Computed values

crystal; space group; case; theory; remark; calculated energy band gap [eV]; measured
Co3RhMn4; #139; -; PBEsol+SOC; -; 0.00; -
InAu3Y3Mg2; #38; -; DFT-HSE06; -; 0.00; -
RaGa2Br6; R3; sheet, 4 layers; rVV10; -; 2.66; -
Pb2Sn2MgCdSe6; C2; -; HSEsol; -; 0.60; -
Cs3GaF6; R-3; -; r2SCAN+SOC; -; 6.83; -
FeYF6; #225; (110)-oriented surface, 8.7 Å film; DFT-HSE06; -; 1.20; -
Ba5SrS5O; Cm; -; PBE0-1/3+SOC; -; 4.48; -
IrMn2; -; (010) surface slab, about 7 Å thick, with Pt for the outermost Ir; DFT-HSE06; -; 0.00; -
InSiS3; -; 2D form; DFT-r2SCAN; -; 2.36; -
FeLiCs2Cl6; #225; (110)-oriented surface, 14.1 Å film; HSE12s; not the ground state; 3.25; -
MoAs; #187; -; rMS-RPBEl; -; 0.00; -
Zr2ScN3; #164; (10-10)-oriented surface, 5.5 Å film; DFT-HSE06; -; 0.00; -
AlCu2TeSe2; #36; (110)-oriented surface, 11.9 Å film; HISS; -; 0.00; -
Ge5Si4C; R3m; (11-20) surface, 7.6 Å film; DFT-HSE06; -; 0.29; -
MnB4; #58; (010)-oriented surface, 10.7 Å film; mBEEF; -; 0.00; -
In4AuCu3Zr4; #215; -; DFT-PBEsol; -; 0.00; -
Ga2Pt4Sr; #136; (001)-oriented surface, 6.0 Å film; r2SCAN+SOC; -; 0.00; -
Y2MgSe3; #139; (100)-oriented surface, 7.9 Å film; DFT-HSE06; -; 0.00; -
PtIrBaS4O2; #5; -; OFR2; -; 0.00; -
Mo4W2TaTi2; #12; (100)-oriented surface, 12.7 Å film; rVV10; -; 0.00; -
CoMn3; -; (0001) surface slab, about 8 Å thick; DFT-PBEsol; -; 0.00; -
Sn2CdPbSe2S2; #12; -; DFT-HSE06; -; 0.67; -
ordered PbS0.2Se0.4Te0.4; #107; -; DFT-PBEsol; -; 0.32; -
CuLaGe2; #63; (001)-oriented surface, 8.4 Å film; DFT-HSE06; -; 0.00; -
Sn2Hg2Ag3CuTe8; #5; -; HSE12; -; 0.52; -
c-BP; -; -; r2SCANh; -; 1.95; band gap = 2.0 eV (adamantine, 300 K)
InAu4; #87; -; DFT-HSE06; -; 0.00; -
Au5Ta; #189; (10-10)-oriented surface, 12.8 Å film; HSE12s; -; 0.00; -
MgCaGe; #62; (100)-oriented surface, 18.5 Å film; HSE03+SOC; -; 0.30; -
ordered PbSe0.5Te0.5; #129; -; vdW-DF-cx; -; 0.34; PbSe0.5Te0.5 (alloy, Fm-3m): band gap = 0.3 eV (300 K, optical gap)
NiCo3; #139; -; DFT-PBEsol; -; 0.00; -
AlInSc; -; (11-20) surface slab, about 14 Å thick, with Cd for the outermost Al; DFT-HSE06; -; 0.00; -